When MgSiAsP in I212121 is calculated with optB88-vdW, the cell volume per atom is 22.5 Å3/atom.

When the (010) surface of Hf2CuAl3 in Cm (4.3 Å film) is calculated with PBE, the density of states N(E) averaged over approximately E$_{F}$ ± 0.2 eV is 0.831 states/eV per atom.

We ran WC on CdSbS$_{2}$Br in C2/m, No. 12 and found that its calculated largest spacing between adjacent energy levels near the Fermi level is 1.449 eV and its calculated occupied-unoccupied gap is 1.449 eV.

We ran PBEsol on ordered Ba$_{0.5}$Sr$_{0.5}$F$_{2}$ in R$\bar{3}$m, No. 166 (remark: without LO-TO splitting) and found that its ω$_{max}$(Γ) is 311 cm-1.

We ran PBE on the (11$\bar{2}$0) facet of Nb$_{2}$CoCuSn$_{2}$ in P3m1, No. 156 (6.5 Å thick) and found that its calculated band-gap energy is 0.00 eV.

We ran LDA on SiGe$_{3}$N$_{4}$O$_{2}$ in P1, No. 1 (remark: doubtful) and found that its m$_{h}$* (harmonic average over directions) is 2.342 m0.

As measured, undoped K2SiF6 (Fm-3m) has an optical gap of 9.6 eV (powder, 7.3 K, exciton peak in synchrotron VUV luminescence excitation spectrum). We ran HSEsol on the $\mathrm{v_{F}}^{0}$ defect in cubic potassium hexafluorosilicate in Fm$\bar{3}$m, No. 225 (supercell of 36 atoms) and found that its calculated largest spacing between adjacent energy levels near the Fermi level is 5.779 eV, its calculated occupied-unoccupied gap is 2.737 eV, its total spin magnetic moment of the cell is 1 μB and its maximum local spin moment is 0.094 μB.

When the $\mathrm{F_{S}}$ defect in a sheet of SnSSe (14.3% F substitution) is calculated with LDA (remark: doubtful), the WF is 5.60 eV.

When the $\mathrm{As_{Se}}$ defect in chalcopyrite silver gallium selenide (substituted fraction x = 1/16) is calculated with PBE, the total spin magnetic moment of the cell is 0.926 μB and the maximum local spin moment is 0.151 μB.

When the (100) facet of BiCuSeO in P4/nmm, No. 129 (7.8 Å thick) is calculated with HSE06, the VBM depth below vacuum is 4.77 eV.

When ordered Sn$_{0.25}$Si$_{0.75}$O$_{2}$ in P2/m, No. 10 is calculated with PW91 (remark: doubtful: it includes the strain energy of another functional's geometry), the formation energy is -2.27 eV per atom.

When the (11$\bar{2}$0) facet of TaPbS$_{2}$ in P6$_{3}$/mmc, No. 194 (8.2 Å thick) is calculated with r²SCAN+rVV10 (remark: doubtful), the density of states N(E) averaged over approximately E$_{F}$ ± 0.2 eV is 0.468 states/eV per atom.

Experiment gives Gd2O3 (Ia-3) a density of 7.4 g/cm³ (approximate). We ran PBE on A-type gadolinium oxide and found that its lattice constant a is 3.743 Å, its c lattice constant is 5.961 Å, its mass per unit volume is 8.321 g/cm3, its average nearest-neighbor distance is 2.326 Å and its shortest nearest-neighbor distance is 2.252 Å.

We ran PBEsol on the $\mathrm{v_{N}}^{0}$ defect in Zr$_{3}$CN$_{2}$ in P$\bar{3}$m1, No. 164 (supercell of 24 atoms) and found that its density of states N(E) averaged over approximately E$_{F}$ ± 0.4 eV is 0.302 states/eV per atom.

When the $\mathrm{v_{O}}^{0}$ defect (4-fold site) in lanthanum yttrium oxide (LaYO$_{3}$) in P3m1, No. 156 (30-atom supercell, elemental reference states) is calculated with MACE-MPA-0 (machine-learned potential), the E$_{f}$ is 5.94 eV.

We ran PBE+D3(BJ) on ordered In$_{0.5}$Ga$_{0.5}$Se in Pmn2$_{1}$, No. 31 and found that its cell volume per atom is 26.8 Å3/atom.

When the $\mathrm{v_{C}}^{0}$ defect (site 2 of 2) in Ta$_{2}$TiC$_{3}$ in Immm, No. 71 (30-atom supercell, elemental reference states) is calculated with PBEsol, the E$_{f}$ is 0.56 eV.

We ran revPBE on Si substituting for Ga (site 4 of 5) in Ga5AlSb6 in P3m1 (1 in 15) (remark: doubtful: it includes the strain energy of another functional's geometry) and found that its energy of substitution is 1.00 eV.

When TiBrCl in P4/nmm is calculated with PBE (remark: doubtful), the CBM effective mass is 1.13 m0.

When the (11$\bar{2}$0) facet of dibarium nitride (Ba$_{2}$N) in R$\bar{3}$m, No. 166 (5.9 Å thick) is calculated with AM05 (remark: doubtful: it includes the strain energy of another functional's geometry), the γ$_{surf}$ is 0.55 J m-2.

When a (100)-oriented slab of MoPt (thickness ≈ 11 Å, indexed as {0001} in the underlying hexagonal cell) is calculated with PBE, the WF is 5.09 eV.

When titanium monosilicide (TiSi) in Cmmm, No. 65 is calculated with LDA, the density of states N(E) averaged over approximately E$_{F}$ ± 0.2 eV is 0.551 states/eV per atom.

We ran HSE06@PBE on the (001) facet of Ruddlesden-Popper Ba$_{2}$ZrO$_{4}$ (20.2 Å thick) and found that its VBM depth below vacuum is 5.01 eV.

When half-Heusler TaFeSb is calculated with r2SCAN, the formation energy is -0.19 eV per atom.